Computed values

According to HSE06@PBE, a 2D form of bismuth telluride (+2% equibiaxial in-plane strain) has an electron affinity (EA) of 4.63 eV.
At the DFT (PBEsol) level, ordered Sc2Hf0.5Zr0.5O5 (Amm2, orthorhombic) shows a formation energy from the elements of -3.63 eV/atom.
At the DFT (PBEsol) level, ordered Mg2Ge0.5Si0.5O4 (P3m1, trigonal) (uniaxially strained by +0.8% along [0001]) shows a lattice constant a of 5.957 Å, a unit-cell edge length c of 4.910 Å, a density ρ of 3.587 g/cm^3, an average distance from each atom to its closest neighbor of 1.811 Å, a shortest bond length from Ge to its first coordination sphere of 1.734 Å and a first-shell Ge bond distance (max.) of 1.791 Å.
According to MACE-MPA-0 (machine-learned potential), Bi2ZnBa2 (Ibam, orthorhombic) ((010) biaxial strain, ε = +3%) has a ΔE vs. the undeformed cell of 11.82 meV atom⁻¹ and a mean in-plane stress σ∥ (positive = tensile) of 1.511 GPa.
At the PET-MAD-S 1.6 (machine-learned potential) level, Al2Mg3O6 (R3m, rhombohedral) shows a V/N of 10.5 A^3/atom.
According to WC, BaCaMn2O6 (P4/mmm) (remark: not the ground state) has a magnetic moment per atom of 0.60 μB per atom.
According to DFT (PBE), CaCdSn2 (P4/mmm) (+2.4% biaxial strain in the (001) plane, other dimensions held) has an average distance from each atom to its closest neighbor of 3.353 Å, a shortest bond length from Ca to its first coordination sphere of 3.353 Å and a first-shell Ca bond distance (max.) of 3.468 Å.
According to PET-MAD-S 1.6 (machine-learned potential), lead magnesium tungstate (Fm-3m, cubic) has a V/N of 12.6 A^3/atom. Experiment gives Pb2MgWO6 (Pnma) a volume of 12.90 Å³/atom (diffraction).
According to SevenNet-0 (machine-learned potential), WTiSi4 (Amm2, orthorhombic) ((001) biaxial strain, ε = +0.8%) has a V/N of 14.2 A^3/atom.
According to DFT (PBEsol), titanium monosilicide (Cmmm, orthorhombic) ((010) biaxial strain, ε = +1.6%) has a lattice constant a of 3.689 Å, a lattice parameter b of 4.008 Å, a unit-cell edge length c of 3.846 Å, a density ρ of 4.436 g/cm^3, an average distance from each atom to its closest neighbor of 2.665 Å and a shortest bond length from Si to its first coordination sphere of 2.665 Å. Measurements on unstrained TiSi (FeB type, Pnma) find a density of 4.34 g/cm³.
At the r2SCAN meta-GGA level, ordered Sc0.5Al0.5N (Cm, monoclinic) shows a computed band gap of 3.07 eV.
According to GW (G₀W₀@PBE), HgGeSe2 (Pmn21, orthorhombic) (remark: doubtful) has a computed band gap of 0.82 eV.
According to rev-vdW-DF2, CdHg2 (I4/mmm, tetragonal) has a V/N of 24.9 A^3/atom.
At the PW91 level, WC-type vanadium nitride shows an average electron speed at the Fermi level of 2.510 10⁵ m/s.
According to DFT (PBEsol), Ir3CeB2 (P6/mmm, hexagonal) has a V/N of 13.4 A^3/atom. In experiments on it, the volume is 13.48 Å³/atom (diffraction).
According to DFT (PBEsol), ordered Ta0.2Nb0.8P (P-6m2, hexagonal) has a formation energy from the elements of -1.08 eV/atom.
At the PBE+D3(BJ) level, ordered GaSe0.125S0.875 (P3m1, trigonal) (remark: doubtful) shows a conduction-band effective mass of 0.64 m_e.
At the PET-MAD-S 1.6+D3(BJ) (machine-learned potential) level, CuPt-ordered InP0.5As0.5 (uniaxially strained by +1% along [0001]) shows a lowest q = 0 optical phonon frequency ν_opt (minus sign if imaginary) of 47.35 cm-1.
At the SevenNet-l3i5 (machine-learned potential) level, tin (Pm-3m, cubic) shows a frequency of the highest optical mode at Γ in the computed cell of 85.20 cm-1.
At the SevenNet-l3i5 (machine-learned potential) level, AlCuAg2 (Pmm2, orthorhombic) shows a G_VRH of 20.39 GPa and an E_Hill of 57.36 GPa.
According to DFT (PBE), AuPd (R-3m, rhombohedral) (remark: doubtful: the average over energy may be far from the value at the Fermi level itself, and can even change the other way) has a mean density of states in a window of roughly ±0.2 eV centred on EF of 0.661 states/eV per atom.
According to DFT (PBE), InB3P4 (P-43m, cubic) (uniaxially strained by +2.4% along [111]) has a lattice constant a of 4.955 Å, a density ρ of 3.702 g/cm^3, an average distance from each atom to its closest neighbor of 2.106 Å, a shortest bond length from In to its first coordination sphere of 2.371 Å, a first-shell In bond distance (max.) of 2.377 Å and an average transverse strain of -0.453 %.
At the BLYP level, 15R-silicon carbide ((0001) biaxial strain, ε = -0.75%) shows a computed band gap of 2.22 eV. Experiment gives unstrained SiC (15R, R3m) a band gap of 3.0 eV (indirect).
According to r2SCAN0, h-ScN (P63/mmc) has a computed band gap of 2.48 eV. As measured, ScN (Fm-3m) has a band gap of 0.9 eV.
According to MS2, SnHfCs4I12 (R-3m, rhombohedral) has a harmonic mean of the directional hole effective masses of 1.085 m_e.
At the WC level, NbLiS3 (R3c, rhombohedral) shows a computed band gap of 0.80 eV.
At the DFT (PBE) level, Zr3O (P6322, hexagonal) shows a mean density of states in a window of roughly ±0.2 eV centred on EF of 0.713 states/eV per atom.
According to r2SCAN meta-GGA, ordered Cd0.75Hg0.25S (P3m1, trigonal) (uniaxially strained by -1% along [11-20]) has a lattice constant a of 4.182 Å, a unit-cell edge length c of 13.61 Å, a density ρ of 5.405 g/cm^3, an average distance from each atom to its closest neighbor of 2.548 Å, a shortest bond length from Hg to its first coordination sphere of 2.561 Å and a first-shell Hg bond distance (max.) of 2.569 Å.
According to PBE+D3(BJ), W3MoS8 (Imm2) (-1% biaxial strain in the (010) plane) has a first-shell Mo bond distance (max.) of 2.399 Å and a (010) out-of-plane strain of 0.341 %.
At the DFT (PBEsol) level, rock-salt lanthanum phosphide (Fm-3m, cubic) ((001) biaxial strain, ε = -2.4%) (remark: without LO-TO splitting) shows a highest optical phonon frequency at Γ of 209 cm-1.
At the DFT (PBE) level, GaIn6As7 (R3m, rhombohedral) shows a lattice constant a of 4.336 Å, a unit-cell edge length c of 74.34 Å, a density ρ of 5.282 g/cm^3, an average distance from each atom to its closest neighbor of 2.637 Å, a shortest bond length from As to its first coordination sphere of 2.496 Å and a first-shell As bond distance (max.) of 2.685 Å.
At the WC level, CrAu2ScO4 (P-3m1, trigonal) (remark: doubtful: it includes the strain energy of another functional's geometry) shows a formation energy from the elements of -1.73 eV/atom.